Computed values

* TiRh2 (Cmmm, no. 65), +1% isotropic strain within the (001) plane: r²SCAN largest Rh–ligand distance in the first coordination shell 2.846 Å, out-of-plane strain normal to (001) -1.045 %
* Hf2In (P6_3/mmc, no. 194): PET-OMAD-S (machine-learned potential) bulk elastic modulus 108 GPa
* rock-salt SrS: r²SCAN volume per atom 27.6 Å^3/atom; vs lab value: volume 27.14 Å³/atom (diffraction)
* GaSbSe4 (P-42c), on the lattice of GaPSe4: PET-OMat-S+D3(BJ) (machine-learned potential) (remark: doubtful: it relaxed to a cell whose proportions differ from the given one's by over 8%) lowest optical phonon frequency at Γ (imaginary shown as negative) 28.87 1/cm
* Cd4S2SeTe (R3m, no. 160): r²SCAN0 calculated energy gap 1.67 eV
* CsCaBN2 (I-4m2, no. 119): sX-LDA calculated lowest direct bandgap 0.903 eV
* MgGeAs2O8 (C2/m): MACE-MPA-0+D3(BJ) (machine-learned potential) lowest optical phonon frequency at Γ (imaginary shown as negative) 141.2 1/cm
* InGa2TeSe2 (P3m1, no. 156), +3.6% isotropic strain within the (0001) plane: rVV10 lowest optical phonon frequency at Γ (imaginary shown as negative) 16.84 1/cm
* Zr3HfN4 (Pmm2): GGA-PBEsol elastic-constant Debye temperature T_D 615.6 K
* Zn3S2Se (Imm2): HISS volume per atom 20.6 Å^3/atom
* InGaN2 (P3m1), at 3 GPa: r²SCAN (remark: without LO-TO splitting) top zone-centre optical mode 678 1/cm
* LiRuF6 (P312, no. 149), -1.2% isotropic strain within the (0001) plane: r²SCAN lowest optical phonon frequency at Γ (imaginary shown as negative) 127.8 1/cm
* SrCa2PbTeSe3 (Pm): r²SCAN volume per atom 29.8 Å^3/atom
* VRuCu2 (P4/mmm, no. 123): GGA-PBEsol (remark: without LO-TO splitting) top zone-centre optical mode 267 1/cm
* IrAu3 (I4/mmm, no. 139), fixed IrPt3 cell: DFT-LDA calculated energy gap 0.00 eV
* VWP2 (Imm2, no. 44): PBEsol+DMFT largest paramagnetic-state d-shell local moment at long times 0.203 μB, maximum short-time (τ = 0) d-shell moment 1.824 μB, ratio of the quasiparticle effective mass to the band mass 1.156
* TaMoC2 (R3m, no. 160): GGA-PBEsol formation energy per atom -0.35 eV atom⁻¹
* In2GeS (R-3m, no. 166): r²SCAN formation energy per atom -0.20 eV atom⁻¹
* YScB4 (P6/mmm, no. 191): LDA (VWN) density of electronic states g(E) within roughly 0.2 eV on either side of the Fermi level 0.327 states/eV per atom
* Y2PdGe (Amm2): PET-OMat-S (machine-learned potential) formation energy per atom -0.91 eV atom⁻¹
* Ge2STe3 (Cm), +1.6% biaxial strain in the (001) plane: r²SCAN+D3(BJ) (remark: doubtful: a label or description may not fit the structure that was computed) calculated lowest direct bandgap 0.428 eV
* LaIr (Cmcm): HISS+SOC density of electronic states g(E) within roughly 0.2 eV on either side of the Fermi level 0.178 states/eV per atom, Fermi-surface average of v_F 2.860 10⁵ m/s
* LiBSe2 (I-42d, no. 122), at 4.5 gigapascals: GGA-PBEsol lowest optical phonon frequency at Γ (imaginary shown as negative) 83.97 1/cm, average electronic part of the relative permittivity 6.610, isotropically averaged refractive index n(λ → ∞) 2.571, birefringence (n_e − n_o) -0.023
* TlPN2 (Fd-3m): GAM (remark: doubtful) ε_s 34.5